First-principles data

| Crystal | Space group | Case | measured | Theory | Remark | Volume per atom [A^3/atom] |
|---|---|---|---|---|---|---|
| Si₄C₃Ge | Amm2 | - | - | SCAN | - | 12.6 |
| CoNi₂SO₆ | R3 | - | - | SevenNet-l3i5 (machine-learned potential) | - | 9.7 |
| zinc-blende SiGe | F-43m | - | - | PBE | - | 22.1 |
| Ta₂WGe₆ | C222 | uniaxially strained by -1.5% along [100] | - | PBE | - | 16.0 |
| FeCo₃Ni | Cm | - | - | PET-OMat-S (machine-learned potential) | - | 11.0 |
| wurtzite GaN | P63mc | - | volume = 11.52 Å³/atom (diffraction) | Tersoff (force field) | - | 11.4 |
| Mg₂ZnO₃ | Immm | -1.6% (010) biaxial strain | - | rigid-ion Morse (force field) | - | 9.2 |
| orthorhombic calcium bromide | - | -2.4% (100) biaxial strain | unstrained CaBr2 (Pnnm): volume = 32.74 Å³/atom (diffraction) | vdW-DF-cx | - | 31.5 |
| MgPt2 | Fd-3m | - | - | r2SCAN | - | 17.3 |
| RuPt₂Ni₂Si₄ | P3m1 | - | - | PBE | - | 15.0 |
| Si₃N₄ (silicon nitride) | P6₃/m | optimized at 15 GPa from an initial P63/m cell | Si3N4 (P63/m) at ambient pressure: volume = 10.39 Å³/atom (200 K, diffraction) | GFN1-xTB (tight binding) | - | 10.6 |
| Bi₂RuFeO₆ | Pmm2 | - | - | PET-OMat-S (machine-learned potential) | - | 14.7 |
| PbTiO₃ (PTO) | R3m | - | PbTiO3 (P4mm): volume = 12.67 Å³/atom (158 K, diffraction) | PBEsol | - | 12.3 |
| TaHfSe₄ | P2/m | - | - | rev-vdW-DF2 | - | 23.1 |
| SnTe₂ (tin ditelluride) | Fd3̄m | +1.5% (001) biaxial strain | - | PBE+D3(BJ) | - | 32.0 |
| TiSi₂C₃ | I4̄m2 | +1% (001) biaxial strain | - | PET-OMat-S (machine-learned potential) | - | 11.6 |
| paraelectric lithium niobate | R3̄c | uniaxially strained by +1% along [11̄00] | unstrained LiNbO3 (R-3c): volume = 10.29 Å³/atom (diffraction) | PBEsol | - | 10.6 |
| Fe₅ZnO₈ | F4̄3m | - | - | PBEsol | - | 10.3 |
| Nb₂O₅ (niobium(V) oxide) | Pmmn | - | Nb2O5 (C2/c): volume = 11.91 Å³/atom (diffraction) | MACE-MPA-0 (machine-learned potential) | - | 14.7 |
| baddeleyite titanium dioxide | - | +2% (100) biaxial strain | unstrained TiO2 (P21/c): volume = 8.68 Å³/atom (diffraction) | PET-MAD-S 1.6 (machine-learned potential) | doubtful | 10.5 |
| Ga₇BAs₈ | Pm | - | - | r2SCAN | - | 21.4 |
| Sr₂CaTi₂O₇ | I4mm | - | - | rigid-ion Morse (force field) | - | 12.7 |
| Cd4HgSe2Te3 | Imm2 | -1% biaxial strain in the (100) plane | - | PET-OMat-S+D3(BJ) (machine-learned potential) | - | 32.0 |
| WReS4 | P-6m2 | at 6 GPa | - | r2SCAN+rVV10 | - | 16.5 |